Formula  Space group  Case  measured  Functional  Result
demicheleite-(Br) (BiSBr)  Pnma  +2.4% biaxial strain in the (010) plane  BiSBr (Pnma): a = 8.155, b = 4.064, c = 9.86 Å (powder X-ray diffraction, on the paper's own axes); unstrained BiSBr (Pnma): density 6.83 g/cm³ (298 K, X-ray)  r2SCAN+D3(BJ)  lattice constant a 8.433 Å; lattice constant b 4.020 Å; lattice constant c 10.09 Å; density 6.231 g/cm³; mean distance to the nearest neighbour 2.745 Å; shortest distance from Bi to its first shell of neighbours 2.605 Å
Cd₂Ge₂Sb₃P  C2  -  -  GGA-PBEsol  lattice constant a 13.26 Å; lattice constant b 6.237 Å; lattice constant c 6.140 Å; density 5.584 g/cm³; mean distance to the nearest neighbour 2.515 Å; β of the conventional cell 116.2 °
NiPdGe₂  P2₁/m  under 6 GPa  -  r²SCAN  lattice constant a 5.488 Å; lattice constant b 3.469 Å; lattice constant c 5.966 Å; density 9.077 g/cm³; mean distance to the nearest neighbour 2.370 Å; shortest distance from Pd to its first shell of neighbours 2.476 Å
Al₂Ga₃N₄P  R3m  under 9 GPa  -  r²SCAN  lattice constant a 3.201 Å; lattice constant c 40.17 Å; density 4.893 g/cm³; mean distance to the nearest neighbour 1.930 Å; shortest distance from N to its first shell of neighbours 1.865 Å; longest distance from N to its first shell of neighbours 1.952 Å
TiIr2Ga  I4/mmm  -1% uniaxial strain along [001]  -  r²SCAN  lattice constant a 4.092 Å; lattice constant c 6.814 Å; density 14.62 g/cm³; mean distance to the nearest neighbour 2.662 Å; shortest distance from Ti to its first shell of neighbours 2.662 Å; longest distance from Ti to its first shell of neighbours 2.893 Å
TaTiSTe₃  P3m1  -  -  rVV10  lattice constant a 3.680 Å; lattice constant c 13.29 Å; density 6.854 g/cm³; mean distance to the nearest neighbour 2.706 Å
MnPt7  I4/mmm  +1.5% uniaxial strain along [110]  -  GGA-PBEsol  lattice constant a 3.914 Å; lattice constant c 15.48 Å; density 19.89 g/cm³; mean distance to the nearest neighbour 2.721 Å; shortest distance from Mn to its first shell of neighbours 2.713 Å; longest distance from Mn to its first shell of neighbours 2.792 Å
Mn2VS4  C2/m  -  -  GGA-PBEsol  lattice constant a 11.98 Å; lattice constant b 3.209 Å; lattice constant c 5.846 Å; density 4.812 g/cm³; mean distance to the nearest neighbour 2.291 Å; β of the conventional cell 117.4 °
Ga₃In₅Se₇S  P3m1  under 1 GPa  -  HSE06+D3  lattice constant a 3.871 Å; lattice constant c 32.85 Å; density 5.328 g/cm³; mean distance to the nearest neighbour 2.547 Å; shortest distance from In to its first shell of neighbours 2.599 Å; longest distance from In to its first shell of neighbours 2.767 Å
Nb3TiSi2Sn2  P3m1  -  -  r²SCAN  lattice constant a 3.631 Å; lattice constant c 13.35 Å; density 6.757 g/cm³; mean distance to the nearest neighbour 2.592 Å
Mg3HfAu4  P4/mmm  -  -  r²SCAN  lattice constant a 3.255 Å; lattice constant c 13.58 Å; density 11.99 g/cm³; mean distance to the nearest neighbour 2.850 Å
SiS  Cmc2₁  -  SiS (phase not stated): density 1.85 g/cm³  rVV10  lattice constant a 3.358 Å; lattice constant b 13.40 Å; lattice constant c 3.971 Å; density 2.236 g/cm³; mean distance to the nearest neighbour 2.180 Å; shortest distance from S to its first shell of neighbours 2.180 Å